First-principles data

PBE+D3(BJ) run on WS₂ [P6₃/mmc, #194], two-dimensional (2D) nanosheet, 4L finished: calculated smallest direct gap = 1.855 eV [observed: bulk WS2 (P63/mmc): smallest direct gap 1.97 eV (spectroscopic ellipsometry)]
GGA-PBE run on Hf₂Zr₃NbN₆ [P2/m, #10], S_N (next to 1 Hf, 1 Nb and 4 Zr), site fraction 1/12 (remark: doubtful: it includes the strain energy of another functional's geometry) finished: substitution energy = 2.6 eV
MACE-MPA-0 (machine-learned potential) run on Ti3O5 [Cmcm], (001) surface, 5.0 Å film finished: surface energy = 1.0 J/m2
GGA-PBEsol run on ScCoSi [Pnma, #62], (010)-oriented surface, 4.0 Å thin film finished: work function = 3.4 eV
PBE+D3(BJ) run on beta-GaS [P63/mmc], sheet, 4 layers finished: cleavage energy = 0.3 J/m2
WC run on BAlSb₂ [R3m, #160], Ge_B, site fraction 1/7 (remark: doubtful: it includes the strain energy of another functional's geometry) finished: substitution energy = -0.9 eV
GGA-PBEsol run on Ge3N4 [I-43d], Ga substituting for Ge, 1 in 12 finished: net spin moment of the cell = 0.999 μB, largest spin moment on one atom = 0.066 μB
PET-OMat-S (machine-learned potential) run on WCoIr [Imma, #74] finished: formation energy = 0.0 eV/atom
vdW-DF-C09 run on NbWSe₂Te₂ [P6̄m2, #187], In_W, site fraction 1/4 finished: density of states within about 0.4 eV of the Fermi level = 0.636 states/eV per atom
GGA-PBEsol run on InBPSb [P3m1], (11-20) surface, 5.8 Å film finished: electron affinity = 4.7 eV
GGA-PBE run on SnGeSiN4, (100) film, about 14 Å thick (on the ordered crystal's own axes), with Zr for the outermost Sn finished: work function = 3.9 eV
GGA-PBEsol run on Zn₂CdHg₃Te₆ [Cm, #8], (010)-oriented surface, 13.4 Å thin film finished: surface energy = 0.2 J/m2
SevenNet-0 (machine-learned potential) run on beta-Al₂TiO₅ finished: bulk modulus = 179 GPa
GGA-PBEsol run on CoPtNiAl₃ [Amm2, #38], (010)-oriented surface, 8.2 Å thin film finished: mean distance to the nearest neighbour = 2.460 Å, distance between the film's outermost nuclei = 6.387 Å, shortest distance between two atoms = 2.398 Å
r2SCAN+D3(BJ) run on TiNbAl₆ [C2/m, #12], Ga_Al (next to 8 Al, 1 Nb and 3 Ti), site fraction 1/18 finished: substitution energy = 0.0 eV
MACE-MPA-0 (machine-learned potential) run on ScIrSi₃ [I4mm, #107] finished: bulk modulus = 136 GPa
GGA-PBE run on AlCu [P6̄m2, #187], (112̄0)-oriented surface, 8.3 Å thin film finished: density of states within about 0.2 eV of the Fermi level = 0.362 states/eV per atom
GGA-PBEsol run on 1H-CaAlSi [P6̄m2, #187], (112̄0)-oriented surface, 4.2 Å thin film finished: work function = 3.8 eV
GGA-PBE run on ZrN [P63/mmc], (10-10) surface, 8.2 Å film finished: density of states within about 0.2 eV of the Fermi level = 0.390 states/eV per atom
HSE06@PBE run on Cd₃HgSTe₂Se [Cm, #8], neutral V_Se, 32 atoms per supercell finished: calculated widest gap near the Fermi level = 1.308 eV, calculated gap between filled and empty levels = 1.308 eV
GGA-PBEsol run on RuZr, thin (110)-oriented layer, approximately 11 Å thick finished: density of states within about 0.2 eV of the Fermi level = 0.676 states/eV per atom
PBE+D3 run on CdZnSnO₄ [Pmma, #51], Ga_Sn, site fraction 1/4 finished: calculated widest gap near the Fermi level = 0.695 eV, calculated gap between filled and empty levels = 0.000 eV
GGA-PBEsol run on ordered Si₀.₅Ge₀.₅ [R3̄m, #166], (112̄0)-oriented surface, 7.9-Å-thick slab passivated with hydrogen finished: calculated band gap = 1.1 eV [observed: Si0.5Ge0.5 (alloy, amorphous): optical gap 1.45 eV (film, hydrogenated a-Si,Ge:H, about 50 at.% Ge, glow discharge, Tauc plot)]
GGA-PBEsol run on Na3LiC2O6 [Cm] finished: density = 2.364 g/cm³, mean distance to the nearest neighbour = 1.615 Å, lattice constant a = 9.218 Å, lattice constant b = 5.108 Å, lattice constant c = 5.952 Å, β of the conventional cell = 100.9 °